Calculated properties

SevenNet-l3i5+D3(BJ) (machine-learned potential) gives Mo₄S₄SeTe₃ [Cm, monoclinic] a formation energy of -0.65 eV/atom.
r2SCAN+rVV10 gives AlB₇N₈ [P-6m2, hexagonal] (remark: doubtful: it includes the strain energy of another functional's geometry) a formation energy of -1.22 eV/atom.
DFT (PBE) predicts that PbCdS2 [P3m1] (remark: doubtful: it includes the strain energy of another functional's geometry) has a formation energy of -0.49 eV/atom.
revPBE predicts that Na2NbBiO6 [R-3] has a formation energy of -1.61 eV/atom.
WC predicts that TlFe₃Te₃ [P6₃/m, hexagonal] (remark: doubtful: it includes the strain energy of another functional's geometry) has a formation energy of -0.13 eV/atom.
SevenNet-0 (machine-learned potential) predicts that V₃Ga₃As₈ [P-6, hexagonal] has a formation energy of 0.01 eV/atom.
DFT (PBEsol) gives ordered PtGe₀.₂₅Si₀.₇₅ [Pm, monoclinic] a formation energy of -0.68 eV/atom.
DFT (PBEsol) gives SnPbAs₂ [R3m, rhombohedral] a formation energy of 0.14 eV/atom.
DFT (r2SCAN) predicts that Al₂YScO₆ [Imm2, orthorhombic] has a formation energy of -3.55 eV/atom.
rVV10 gives ordered Sn₀.₁₂₅Ge₀.₈₇₅O [Cm, monoclinic] a formation energy of -1.30 eV/atom.
DFT (PBE) predicts that NbCoSe₄ [P-6m2, hexagonal] (remark: doubtful: it includes the strain energy of another functional's geometry) has a formation energy of -0.48 eV/atom.
MS2 predicts that AlPO₄ [P2₁, monoclinic] (remark: doubtful: it includes the strain energy of another functional's geometry) has a formation energy of -2.60 eV/atom. Measurements on AlPO4 (P3221) find a formation enthalpy of -1734 kJ/mol (298.15 K, HF solution calorimetry of Juza et al.).
DFT (PBE) predicts that zinc-blende Sn₀.₅Ge₀.₅ has a formation energy of 0.02 eV/atom.
PBE+U predicts that V₂NiK₃O₈ [P-3m1, trigonal] has a formation energy of -2.10 eV/atom.
PBE+D3 gives ordered HgS₀.₈₇₅Se₀.₁₂₅ [P3m1, trigonal] (remark: doubtful: it includes the strain energy of another functional's geometry) a formation energy of -0.16 eV/atom.
DFT (LDA) predicts that MoCoNi2 [F-43m] (remark: doubtful: it includes the strain energy of another functional's geometry) has a formation energy of 0.08 eV/atom.